First-principles data

* Sr$_4$OCl$_6$ (strontium oxychloride) (P6$_3$mc): TASK computed widest DOS gap near the Fermi level E$_F$ 7.335 eV, computed E$_{gap}$ (HOMO-LUMO) 7.335 eV
* scheelite-type scandium vanadate (I4$_1$/a), $\mathrm{Lu_{V}}$ defect, substituted fraction x = 1/8: TASK computed widest DOS gap near the Fermi level E$_F$ 2.491 eV, computed E$_{gap}$ (HOMO-LUMO) 0.000 eV; vs experiment: undoped ScVO4 (I41/amd): optical gap 3.49 eV (77 K, lowest band of the luminescence excitation spectrum)
* Sb$_2$Se$_2$Te (R$\bar{3}$m), $\mathrm{Au_{Sb}}$ defect, substituted fraction x = 1/26: DFT-PBEsol computed widest DOS gap near the Fermi level E$_F$ 0.367 eV, computed E$_{gap}$ (HOMO-LUMO) 0.000 eV
* VSe (Cmcm), Cu substituting for V, 1 in 16: r2SCAN+rVV10 (remark: doubtful: the moment doesn't fit the electron count, so bands are partly filled on this k-mesh) computed widest DOS gap near the Fermi level E$_F$ 1.044 eV, computed E$_{gap}$ (HOMO-LUMO) 0.000 eV